{"compound": "AgAuCl6CsK", "space_group": "F-43m", "method": "optB88-vdW", "theoretical energy band gap [eV]": 0.00}
{"compound": "L11 CoPt", "method": "DFT-PBEsol", "remark": "not the ground state; doubtful: it includes the strain energy of another functional's geometry", "ΔHf [eV per atom]": 0.06, "measured": "CoPt (P4/mmm): formation enthalpy -26.8 kJ/mol (ordered)"}
{"compound": "zinc-blende SZn", "method": "SCAN", "remark": "doubtful: it includes the strain energy of another functional's geometry", "ΔE relative to P63mc [meV per atom]": -0.68}
{"compound": "HfMoN", "space_group": "I-4m2", "method": "DFT-r2SCAN", "ΔHf [eV per atom]": -0.89}
{"compound": "Ga3O6Y", "space_group": "R3", "method": "DFT-PBE", "volume [Å³/atom]": 11.1}
{"compound": "rhombohedral Ba2BiO6Ta", "system": "biaxial ε∥ = -1%, (0001) plane", "method": "PBE0@PBE", "theoretical energy band gap [eV]": 4.46, "measured": "Ba2BiO6Ta (R-3): band gap 3.2 eV (film, 40 nm, optical absorption)"}
{"compound": "nickeline (NiAs)", "space_group": "P63/mmc", "system": "-0.8% biaxial strain in the (0001) plane", "method": "DFT-PBE", "remark": "without LO-TO splitting", "highest phonon wavenumber at q = 0 (without LO–TO splitting) [cm⁻¹]": 266}
{"compound": "LaNaO6Zr2", "space_group": "P4/mmm", "method": "PBE+U", "remark": "doubtful", "reciprocal of the direction-averaged inverse hole effective mass [mₑ]": 1.721}
{"compound": "O8SiZr3", "space_group": "Amm2", "system": "in the unit cell of Zr3TiO8", "method": "DFT-r2SCAN", "theoretical energy band gap [eV]": 3.71}
{"compound": "C2Mo3N2Nb", "space_group": "Pm", "system": "biaxial ε∥ = -2.4%, (010) plane", "method": "DFT-r2SCAN", "volume [Å³/atom]": 10.2}
{"compound": "ordered Mg0.25Zn0.75O", "space_group": "P3m1", "system": "biaxially strained by +2% in the (0001) plane, cell otherwise fixed", "method": "HSE06@PBE", "theoretical lowest direct band-gap energy E_dir [eV]": 2.902, "measured": "Mg0.25Zn0.75O (alloy, wurtzite, P63mc): band gap 3.8 eV (film, 300 K, optical absorption)"}
{"compound": "wurtzite SeZn", "method": "PBE0", "theoretical lowest direct band-gap energy E_dir [eV]": 2.937, "measured": "band gap 2.8 eV (wurtzite, 0 K, direct)"}
{"compound": "CGeSi2", "space_group": "I-42d", "system": "biaxial ε∥ = +1%, (001) plane", "method": "GFN1-xTB (tight binding)", "strain energy per atom [meV per atom]": 1.786, "average in-plane stress (tensile positive) [GPa]": 1.757}
{"compound": "Co2PtSi2V", "space_group": "P21/m", "method": "DFT (LDA)", "DOS within ~0.4 eV of EF [states/eV per atom]": 0.879}
{"compound": "m-O2Zr", "method": "DFT (LDA)", "volume [Å³/atom]": 11.4, "measured": "volume 11.70 Å³/atom (diffraction)"}
{"compound": "ordered YTa0.5Nb0.5O4", "space_group": "C2", "system": "biaxial ε∥ = +1.2%, (010) plane", "method": "DFT-PBE", "reciprocal of the direction-averaged inverse hole effective mass [mₑ]": 1.834}